{"compound": "Ca3LaMg8", "space_group": "R3m", "method": "r²SCAN", "resistivity ρ at 300 K [uOhm cm]": 31}
{"compound": "Y4Rh7Sn6", "space_group": "Im-3m", "method": "PBEsol + SOC", "resistivity ρ at 300 K [uOhm cm]": 40}
{"compound": "MnFe7", "space_group": "Im-3m, #229", "method": "PBEsol", "resistivity ρ at 300 K [uOhm cm]": 13}
{"compound": "ThPtGa", "space_group": "P-62m, #189", "method": "PBEsol + SOC", "resistivity ρ at 300 K [uOhm cm]": 40}
{"compound": "MoSi2-type Ti2Pd", "space_group": "I4/mmm, #139", "method": "r²SCAN", "resistivity ρ at 300 K [uOhm cm]": 15}
{"compound": "Y3Pd4", "space_group": "R-3", "method": "r²SCAN", "resistivity ρ at 300 K [uOhm cm]": 34}
{"compound": "Pt2Sn3", "space_group": "P63/mmc, #194", "method": "PBEsol + SOC", "resistivity ρ at 300 K [uOhm cm]": 18}
{"compound": "MoAlB MAB phase", "method": "r²SCAN", "resistivity ρ at 300 K [uOhm cm]": 22, "expt.": "resistivity = 36 μΩ cm (polycrystal, 300 K, four-probe)"}
{"compound": "alpha-tungsten monoboride", "method": "r²SCAN", "resistivity ρ at 300 K [uOhm cm]": 15, "expt.": "WB (β, orthorhombic Bf CrB-type, Cmcm): resistivity = 25 μΩ cm"}
{"compound": "ordered Hf0.125Ti0.875N", "space_group": "Fm-3m, #225", "method": "r²SCAN", "resistivity ρ at 300 K [uOhm cm]": 22}
{"compound": "Ca2MgPt2", "space_group": "Immm, #71", "method": "PBEsol + SOC", "resistivity ρ at 300 K [uOhm cm]": 11}
{"compound": "Pd4Se", "space_group": "P-421c, #114", "method": "r²SCAN", "resistivity ρ at 300 K [uOhm cm]": 54}
{"compound": "ordered Hf0.5Zr0.5Al2", "space_group": "F-43m, #216", "method": "r²SCAN", "resistivity ρ at 300 K [uOhm cm]": 31}
{"compound": "Pd6AlSe2", "space_group": "I4mm", "method": "r²SCAN", "resistivity ρ at 300 K [uOhm cm]": 80}
{"compound": "MgCuSn", "space_group": "F-43m", "method": "PBEsol + SOC", "resistivity ρ at 300 K [uOhm cm]": 6}
{"compound": "CaRh2", "space_group": "Fd-3m", "method": "r²SCAN", "resistivity ρ at 300 K [uOhm cm]": 75}
{"compound": "rock-salt ScBi", "space_group": "Fm-3m", "method": "PBEsol + SOC", "resistivity ρ at 300 K [uOhm cm]": 22}
{"compound": "LaAgSb2", "space_group": "P4/nmm, #129", "method": "r²SCAN", "resistivity ρ at 300 K [uOhm cm]": 30}
{"compound": "C11b Hf2Cu", "method": "r²SCAN", "resistivity ρ at 300 K [uOhm cm]": 31}
{"compound": "LaNi4B", "space_group": "P6/mmm", "method": "r²SCAN", "resistivity ρ at 300 K [uOhm cm]": 26}
{"compound": "SrAuAl", "space_group": "P213, #198", "method": "PBEsol + SOC", "resistivity ρ at 300 K [uOhm cm]": 49}
{"compound": "ScTiCu4In2", "space_group": "P4/mmm, #123", "method": "r²SCAN", "resistivity ρ at 300 K [uOhm cm]": 15}
{"compound": "MnCo2Sn3", "space_group": "Cmmm, #65", "method": "PBEsol", "resistivity ρ at 300 K [uOhm cm]": 50}
{"compound": "Au2InGa2", "space_group": "P63/mmc, #194", "method": "r²SCAN", "resistivity ρ at 300 K [uOhm cm]": 12}